Ba2FeMoO6 (space group P4/mmm); PW91; net magnetic moment 0.39 μB per atom [lab value: Ba2FeMoO6 (Fm-3m): saturation moment per atom 0.372 μB (polycrystal, 10 K, SQUID magnetometry)]
fcc Ni; rSCAN; net magnetic moment 0.73 μB per atom [lab value: saturation moment per atom 0.606 μB (at absolute zero)]
Ru4PtCu4Al3 (space group Cm), +2% equibiaxial strain in (001); PBE; net magnetic moment 0.05 μB per atom
ordered Rb1.5K0.5CrF6 (space group P-4m2); PBE+U; net magnetic moment 0.22 μB per atom
Nd2AlGaO6 (space group R-3), -1.5% biaxial strain in the (0001) plane; PW91; net magnetic moment 0.60 μB per atom
YFe3 (space group R-3m); PBEsol; net magnetic moment 1.20 μB per atom [lab value: saturation moment per atom 1.33 μB (2 K, SQUID magnetometry)]
RuPBr (space group P-6m2); HSE03; net magnetic moment 0.62 μB per atom
Co2FeGa (space group Fm-3m); r2SCAN; net magnetic moment 1.29 μB per atom [lab value: saturation moment per atom 1.26 μB]
FeCo3PtNi3 (space group P-4m2); TPSS; net magnetic moment 1.26 μB per atom
Ag3AuV2O6 (space group Pc); PBE+U; net magnetic moment 0.17 μB per atom
siderite (FeCO3) (space group R-3c), [1-100], [0001] shear strain component = +4.5%; PBEsol; net magnetic moment 0.80 μB per atom
Ba2RuNbO6 (space group Fm-3m); SCAN; net magnetic moment 0.10 μB per atom